Simulation summary

| Compound | Symmetry | Case | Theory | Remark | Result | experiment |
|---|---|---|---|---|---|---|
| Rb₃PSe₄ | #217 | - | DD-r²SCANH | - | calculated smallest valence-to-conduction band gap at the same k-point 3.951 eV | - |
| Ag₂InBS₄ | #82 | +3% isotropic strain within the (001) plane | sX-LDA | - | calculated smallest valence-to-conduction band gap at the same k-point 2.087 eV | - |
| Ba₆S₅Te | #12 | [001]–[010] shear strain: +2.25% | RS-DDH+SOC | - | calculated smallest valence-to-conduction band gap at the same k-point 3.302 eV | - |
| PbSi5C6 | C222 | - | HSE06 | - | calculated smallest valence-to-conduction band gap at the same k-point 2.512 eV | - |
| ZnTe | #166 | - | rev-vdW-DF2 | - | calculated smallest valence-to-conduction band gap at the same k-point 0.760 eV | ZnTe (F-43m): band gap 2.39 eV (2 K) |
| Sr3OTe2 | P-3m1 | - | LDA | - | calculated smallest valence-to-conduction band gap at the same k-point 1.321 eV | - |
| SiBr₃ | #148 | - | evGW@r²SCAN | - | calculated smallest valence-to-conduction band gap at the same k-point 7.715 eV | - |
| BaAg2S2 | I41/amd | - | Hartree-Fock | - | calculated smallest valence-to-conduction band gap at the same k-point 9.161 eV | - |
| PbTi₂SnO₆ | #160 | - | PBEsol | doubtful: the cells may differ in a second way, such as a distortion that only some of them made, so their differences needn't come from the stated change | calculated smallest valence-to-conduction band gap at the same k-point 1.805 eV | - |
| Rb₂PdS₂ | #71 | under uniaxial strain of +1% in the [100] direction | PBE0+SOC | - | calculated smallest valence-to-conduction band gap at the same k-point 3.511 eV | - |
| AlB₂N₃ | #186 | at 4 GPa | LDA | - | calculated smallest valence-to-conduction band gap at the same k-point 5.056 eV | - |
| wakefieldite (YVO₄) | - | - | PBEsol | - | calculated smallest valence-to-conduction band gap at the same k-point 2.886 eV | band gap 3.8 eV (zircon, single crystal, optical absorption and reflectance) |
| α-CaF₂ | - | [110]–[001] shear strain: +2.25% | DD-r²SCANH | - | calculated smallest valence-to-conduction band gap at the same k-point 13.02 eV | unstrained CaF2 (Fm-3m): smallest direct gap 12.1 eV (far-UV reflectance) |
| InAlSb2 | P3m1 | +4.5% biaxial strain in the (11-20) plane, other dimensions held | HSE12s | - | calculated smallest valence-to-conduction band gap at the same k-point 0.231 eV | - |
| BSi₂As | #122 | - | TPSSh | - | calculated smallest valence-to-conduction band gap at the same k-point 0.526 eV | - |
| CdN6 | C2 | - | LDA | - | calculated smallest valence-to-conduction band gap at the same k-point 2.803 eV | - |
| Rb2MoO2S2 | C2/c | - | HSE12s | - | calculated smallest valence-to-conduction band gap at the same k-point 3.344 eV | - |
| MgHg2Zn3Te6 | P3m1 | -2.4% uniaxial strain along [0001] | HSE06 | - | calculated smallest valence-to-conduction band gap at the same k-point 1.224 eV; elastic strain energy 4.022 meV per atom; uniaxial normal stress (compression negative) -1.669 GPa | - |
| Ga7P5As2 | R3m | - | r2SCAN | - | calculated smallest valence-to-conduction band gap at the same k-point 1.502 eV | - |
| NaNCO | #148 | at 4 GPa | HSE06 | - | calculated smallest valence-to-conduction band gap at the same k-point 6.307 eV | - |
| scheelite SrWO₄ | #88 | under uniaxial strain of -1.6% in the [110] direction | r2SCAN | - | calculated smallest valence-to-conduction band gap at the same k-point 4.947 eV | - |
| BaLu₂Se₄ | #227 | - | WC | - | calculated smallest valence-to-conduction band gap at the same k-point 2.315 eV | - |
| KAlTe₂ | #140 | - | evGW@r²SCAN | - | calculated smallest valence-to-conduction band gap at the same k-point 3.383 eV | - |
| AgGaSTe | #24 | at the lattice parameters of AgInSTe | GW (G0W0 from PBEsol) | - | calculated smallest valence-to-conduction band gap at the same k-point 0.876 eV | - |